DFT results

Q: What does r2SCAN, of the electrons alone give for LiClO2 (space group C2/m)?
A: The Δn is 0.286 and the RI is 1.569.

Task: estimate the rev-vdW-DF2 result for LiBH4 (space group Pnma).
Answer: ΔH_f -0.3 eV per atom
Measurements on it find a formation enthalpy of -200 kJ/mol.

Task: estimate the hybrid DFT (HSE06) result for TlSbTe2 (space group R-3m).
Answer: computed direct band gap 0.32 eV

Q: What does DFT (r2SCAN) give for ordered Mg0.5Zn0.5O (space group I41/amd) (remark: or more)?
A: The hole effective mass in the heaviest direction is 50 m0.

Task: estimate the DFT (r2SCAN) result for antimony phosphide (SbP) (space group R3m).
Answer: ΔH_f 0.1 eV per atom

Q: What does DFT (r2SCAN) give for yttrium niobate (YNbO4) (space group P2/c)?
A: The net magnetization is 0.0 Bohr magnetons per atom.

Task: estimate the r2SCAN+D4 result for ScO(OH)·H2O (space group Pmn21).
Answer: net magnetization 0.0 Bohr magnetons per atom

Task: estimate the DFT (r2SCAN) result for SrZnGaP2 (space group R-3m).
Answer: net magnetization 0.0 Bohr magnetons per atom

Q: What does r2SCAN+rVV10 give for Al2PBr3 (space group P21/m)?
A: The ΔH_f is -1.0 eV per atom.

Q: What does DFT (r2SCAN) give for Cs2NaPO4 (space group P21/m)?
A: The average volume per atom is 18 A^3/atom.

Task: estimate the DFT (PBE) result for KCu4S3 (space group Cmcm).
Answer: average volume per atom 19 A^3/atom

Q: What does DFT (r2SCAN) give for Pd2PtTl (space group I4/mmm)?
A: The D_calc is 15.29 g/cm^3, the formation energy with respect to competing phases is 30 meV/atom, the E_coh per atom is 4.16 eV per atom and the DOS at the Fermi level is 0.40 per eV per atom.

Q: What does hybrid DFT (HSE06) give for thallium tetrathiophosphate (Tl3PS4) (space group I-43m)?
A: The net magnetization is 0.0 Bohr magnetons per atom.

Task: estimate the r2SCAN+rVV10 result for antimony telluroiodide (SbTeI) (space group P3m1).
Answer: average volume per atom 36 A^3/atom
In the lab, SbTeI (C2/m) shows a volume of 34.63 Å³/atom (diffraction).

Q: What does DFT (r2SCAN) give for ordered Ba0.5Sr0.5SnP (space group P4mm)?
A: The ΔH_f is -0.9 eV per atom.

Task: estimate the DFT (r2SCAN) result for Rb9Tl7V8O28 (space group P3m1).
Answer: average volume per atom 19 A^3/atom

Q: What does r2SCAN+rVV10 give for KBaAs (space group F-43m)?
A: The net magnetization is 0.0 Bohr magnetons per atom.

Q: What does a calculation of effective masses (r2SCAN on HSE06's structure, without spin-orbit coupling) give for CaBePH (space group P3m1)?
A: The minimum eigenvalue of the hole effective-mass tensor is 0.44 m0, the hole effective mass in the heaviest direction is 0.55 m0, the energy separation between the highest and second-highest valence bands at the VBM k-point is 0.75 eV, the minimum interband spacing to the next-higher band over near-edge electron states is 1.79 eV and the smallest separation ΔE_min to the next band for near-edge hole states is 0.68 eV.

Q: What does G0W0 with the Bethe-Salpeter equation (from r2SCAN) give for AlSbO3 (space group R-3)?
A: The lowest direct exciton energy (G0W0+BSE) is 5.10 eV and the computed E_b of the optical-gap exciton is 0.71 eV.

Task: estimate the r2SCAN+rVV10 result for NaSc4Se5 (space group R-3m).
Answer: average volume per atom 21 A^3/atom

Task: estimate the Boltzmann equation in r2SCAN result for BaZn2N2 (space group P-3m1) (temperature: 300).
Answer: directionally averaged lattice contribution to the thermal conductivity at 300 K (DFT, r2SCAN) 3.78 W/mK, smallest principal value of the lattice thermal conductivity tensor at 300 K from the Boltzmann transport equation with r²SCAN 3.74 W/mK, κ_ph anisotropy ratio (max/min, 300 K, r2SCAN-BTE) 1.03, mean phonon Γ/ω (r2SCAN, 300 K) 5.0 % and relative coherence contribution to the lattice thermal conductivity at 300 K (BTE, r2SCAN) 6 %

Task: estimate the DFT (r2SCAN) result for TiNbRu2 (space group Fm-3m).
Answer: net magnetization 0.0 Bohr magnetons per atom

Task: estimate the DFT (r2SCAN) result for SiB2N3 (space group Imm2).
Answer: D_calc 2.23 g/cm^3, formation energy with respect to competing phases 126 meV/atom and E_coh per atom 6.40 eV per atom

Q: What does hybrid DFT (HSE06) give for tin selenohypodiphosphate (Sn2P2Se6) (space group P21/c)?
A: The computed E_g is 1.7 eV.
In experiments on it, the band gap is 1.73 eV (single crystal).

Task: estimate the DFT (r2SCAN) result for ZnIn2S4 (space group P3m1).
Answer: computed Kane energy at the minimum direct band gap 0.69 eV and computed absorption onset relative to the band gap 0.68 eV

Task: estimate the DFT (r2SCAN) result for Sr2AsCl (space group I41/amd).
Answer: computed E_g 1.4 eV

Q: What does r2SCAN+rVV10 give for Cs2NbO3F (space group Amm2)?
A: The ΔH_f is -2.8 eV per atom.

Q: What does DFT (r2SCAN) give for rubidium fluorosulfite (RbSO2F) (space group P21/m)?
A: The D_calc is 2.92 g/cm^3, the formation energy with respect to competing phases is 53 meV/atom and the E_coh per atom is 3.97 eV per atom.

Task: estimate the hybrid DFT (HSE06) result for α-potassium tetrabromozincate.
Answer: computed direct band gap 4.96 eV

Task: estimate the a constant relaxation time in r2SCAN with spin-orbit coupling result for KLi3TiSe4 (space group R3m) (temperature: 600, doping: 21).
Answer: Seebeck coefficient at 600 K and an electron concentration of 10²¹ cm⁻³ in the constant relaxation time approximation -194 μV K⁻¹ and p-type Seebeck coefficient S (CRTA, p = 10²¹ cm⁻³, T = 600 K) 167 μV K⁻¹

Task: estimate the hybrid DFT (HSE06) result for K2Ti2Sn2O7 (space group P-3m1).
Answer: computed direct band gap 3.37 eV

Task: estimate the r2SCAN+U result for Li3UO4 (space group I4/mmm).
Answer: ΔH_f -2.8 eV per atom